First-principles data

ωB97X run on tetragonal BaSe₃ (P4̄2₁m), at 1 GPa finished: computed band gap = 6.67 eV [observed: BaSe3 (P-421m) at ambient pressure: band gap 1.6 eV (powder, optical absorption edge)]
rSCAN run on tetragonal W₃Si₄ (I4/mmm), applied [110]–[001] shear of +2.25% finished: computed band gap = 0.00 eV
HISS run on cubic Sn₆SiO₈ (F4̄3m) finished: Poisson's ratio (Voigt–Reuss–Hill average) = 0.277, longitudinal acoustic velocity (polycrystalline average) = 3.865 km/s, polycrystalline transverse sound velocity = 2.147 km/s, Debye temperature from elastic wave velocities = 269.9 K
r²SCAN run on tetragonal VYSe₄ (I4₁/a) finished: computed band gap = 0.37 eV
r²SCAN run on trigonal Lu₃Sb₂S (P3̄m1) finished: heat of formation = -1.47 eV per atom
PET-OMAD-S (machine-learned potential) run on hexagonal SnCuTa (P6₃/mmc) finished: incompressibility = 155 GPa
HSE run on trigonal Nb₃Se₂Te₄ (P3m1), at 4 GPa finished: density of electronic states g(E) within roughly 0.2 eV on either side of the Fermi level = 0.769 states/eV per atom
GGA-PBEsol run on Ca2CdAsSb (Cmc21) finished: heat of formation = -0.88 eV per atom
r²SCAN run on trigonal Mg₃Zn₃Se₅Te (P3m1) finished: computed band gap = 1.14 eV
HSEsol+SOC run on monoclinic BeMg₂O₃ (Cc) finished: m_e* = 0.39 m₀
AM05 run on Al4N3P (Cm) finished: m_e* = 0.27 m₀
HSEsol run on tetragonal MgSrK₂P₂ (P4̄m2) finished: computed minimum direct energy gap = 2.011 eV
GGA-PBEsol run on cubic InCdRhIr (F4̄3m) finished: elastic modulus C44 = 105.9 GPa, Poisson's ratio (Voigt–Reuss–Hill average) = 0.331, longitudinal acoustic velocity (polycrystalline average) = 4.575 km/s, polycrystalline transverse sound velocity = 2.300 km/s, Debye temperature from elastic wave velocities = 303.3 K
GGA-PBEsol run on trigonal AlGa₅N₆ (P3m1) finished: computed band gap = 1.94 eV
SevenNet-0 (machine-learned potential) run on tetragonal Ga₅Rh₄Ru (P4/mmm) finished: isotropic shear modulus μ (Hill approximation) = 38.16 GPa, aggregate Young's modulus Y (VRH) = 107.2 GPa, elastic modulus C11 = 226.3 GPa, elastic modulus C12 = 168.2 GPa, elastic modulus C13 = 167.6 GPa, elastic modulus C33 = 224.5 GPa
MACE-MPA-0 (machine-learned potential) run on orthorhombic SnRhIrMn (Pmmm), fixed MnCoIrSn cell finished: softest optical mode frequency at q = 0 (negative if unstable) = 122.9 cm⁻¹